r2SCAN meta-GGA gives cubic Hf$_{2}$CuGa (Fm$\bar{3}$m) a lattice constant a of 6.517 Å, a density of 11.76 g/cm³, a mean distance to the nearest neighbour of 2.822 Å and a shortest distance between two atoms of 2.822 Å.
DFT-LDA gives Sr2Pd6Ga (C2/m) a density of states within about 0.4 eV of the Fermi level of 0.397 states/eV per atom.
PET-MAD-S 1.6 (machine-learned potential) gives monoclinic Y$_{2}$ScIrGa$_{3}$SnGe (Pm) a bulk modulus of 83 GPa.
SevenNet-l3i5 (machine-learned potential) gives trigonal LiNi$_{2}$Cu$_{9}$ (P$\bar{3}$m1) a transverse speed of sound in a polycrystal of 2.397 km/s and an elastic Debye temperature of 354.1 K.
r2SCAN meta-GGA predicts that Ge substituting for Li in ferroelectric LiTaO3 (R3c) (1 in 8) has a lattice constant a of 5.232 Å, a mean distance from the doped site to its 6 nearest neighbours of 2.275 Å and a change in volume per atom of 3.562 %.
DFT (PBEsol) predicts that a neutral selenium-site vacancy (site 1 of 2) in rhombohedral HfInSe$_{2}$ (R3m) (cell size N$_{atoms}$ = 28) has a density of states within about 0.4 eV of the Fermi level of 0.458 states/eV per atom.
As measured, Mo2SeS3 (alloy, P63/mmc) has an optical gap of 1.79 eV (1 layer, photoluminescence). HSE06+D3 predicts that a free-standing 2D crystal of monoclinic Mo$_{2}$SeS$_{3}$ (Pm) (2 layers thick) has a calculated band gap of 1.71 eV.
r2SCAN meta-GGA gives a substitutional gallium impurity at the tin site in thoreaulite (Ta$_{2}$SnO$_{6}$) (site fraction 1/4) a lattice constant a of 17.20 Å, a lattice constant b of 4.867 Å, a lattice constant c of 5.547 Å, a mean distance from the doped site to its 4 nearest neighbours of 2.048 Å and a change in volume per atom of -0.591 %.
HSE06 hybrid DFT gives tetragonal Y$_{8}$Al (I4/mmm) a density of states within about 0.2 eV of the Fermi level of 1.241 states/eV per atom.
r2SCAN meta-GGA gives the (1 0 0) surface of tetragonal La$_{3}$Co$_{2}$Si$_{2}$N$_{3}$ (I4/mmm) (5.7 Å thick film) a density of states within about 0.2 eV of the Fermi level of 0.507 states/eV per atom.
DFT (PBEsol) predicts that triclinic Al$_{5}$Ga$_{3}$N$_{4}$P$_{4}$ (P1) (remark: doubtful: it relaxed to a cell whose proportions differ from the given one's by over 8%) has a hole mass (harmonic mean over directions) of 0.455 m_e and an energy of mixing from Ga2NP and Al2NP in the Cm structure of 40.69 meV/atom.
HSE06 hybrid DFT predicts that the (0 0 1) surface of tetragonal RhIn$_{4}$ (P4/mmm) (12.0 Å thick film) (remark: doubtful) has a density of states within about 0.2 eV of the Fermi level of 0.377 states/eV per atom.